crystal, space group, theory, atomic volume [Å³/atom], measured
Rb2Ge2S5, C2/c, r2SCAN+rVV10, 28, -
BaNb2O6, Fd-3m, r2SCAN, 15, BaNb2O6 (P21/c): volume 13.86 Å³/atom (diffraction)
GaSiAsS, "R3m, No. 160", HSE06+D3, 21, -
InLaS2, "P63/mmc, No. 194", r2SCAN+rVV10, 29, -
HgBe2Te3, Imm2, r2SCAN+rVV10, 26, -
NiPd5Pt2, P4/mmm, r2SCAN, 15, -
Sc2GeN2, P4/nmm, r2SCAN, 14, -
RbBe2I5, P31m, r2SCAN+rVV10, 35, -
Sn2GeO6, "P21/c, No. 14", r2SCAN, 11, -
NbTa10MnCa8Tl4O39, "P1, No. 1", r2SCAN+U, 14, -
Sn2InRh2, "P-3m1, No. 164", r2SCAN, 19, -
LiLa2CuO2Se2, P4/nmm, r2SCAN, 19, -